Computed values

At the DFT-PBEsol level, Co (Fm-3m) shows a C12 of 193.1 GPa, a C44 of 169.0 GPa and a maximum spin magnetic moment on a single atom of 1.732 μ_B. Experimentally, it has a C12 of 160 GPa (298 K) and a C44 of 92 GPa (298 K). Experimentally, Co (cubic close-packed (fcc), nanocrystalline, Fm-3m) has an ordered moment of 1.8 μB (film, 21.6 nm, for Co, 300 K, SQUID magnetometry).
According to DFT-PBE, Fe (Im-3m) has a C12 of 135.7 GPa, a C44 of 79.83 GPa, a maximum spin magnetic moment on a single atom of 2.251 μ_B, a Voigt-Reuss-Hill Poisson ratio ν_VRH of 0.323, an isotropic aggregate V_P of 5.741 km s⁻¹ and a transverse acoustic velocity v_T in polycrystalline form of 2.933 km s⁻¹. Experiment gives Fe (Im-3m) a C12 of 141 GPa (α, single crystal), a C44 of 116 GPa (α, 298 K), an ordered moment of 2.2 μB (bcc, for Fe, 0 K, neutron diffraction), a Poisson's ratio of 0.286 (300 K), a longitudinal speed of sound of 5.9 km/s (isotropic material) and a transverse speed of sound of 3.236 km/s (bcc, polycrystal).